Calculated properties

ordered Hg₀.₅Zn₀.₅Te (P4̄m2), -3% biaxial strain in the (110) plane by PBE (remark: without LO-TO splitting) => highest zone-center phonon 168 cm-1
ordered Mg₀.₅Zn₀.₅O (R3m) by rigid-ion Morse (force field) => lowest optical phonon at the zone centre (negative if imaginary) 112.0 cm⁻¹
LaAu₂ (P6/mmm) by PBEsol => lowest optical phonon at the zone centre (negative if imaginary) 55.91 cm⁻¹
NbMoN₂ (P3m1), +1.5% shear strain between [1-100] and [0001] by r2SCAN => mean distance to the nearest neighbour 2.170 Å, shortest distance from Nb to its first shell of neighbours 2.183 Å, longest distance from Nb to its first shell of neighbours 2.288 Å
Na2PtO2 (Immm) by PBE => volume 14 Å³/atom [experiment: volume = 13.71 Å³/atom (diffraction)]
ordered Ge₀.₅Si₂.₅N₄ (Pm) by r2SCAN => volume 11 Å³/atom
ordered W₀.₁₂₅Mo₀.₈₇₅N (P3m1) by PET-OMat-S (machine-learned potential) (remark: without LO-TO splitting) => highest zone-center phonon 604 cm-1
gamma-Nb₄N₃ (I4/mmm) by PBE => lattice constant a 4.400 Å, lattice constant c 8.651 Å, density 8.203 g/cm³, mean distance to the nearest neighbour 2.178 Å, shortest distance from Nb to its first shell of neighbours 2.163 Å, longest distance from Nb to its first shell of neighbours 2.200 Å [experiment: a = 4.382, c = 8.632 Å (tetragonal ordered); NbN0.75 (alloy, tetragonal, I4/mmm): density = 8.32 g/cm³ (300 K, 42.9 at.% N)]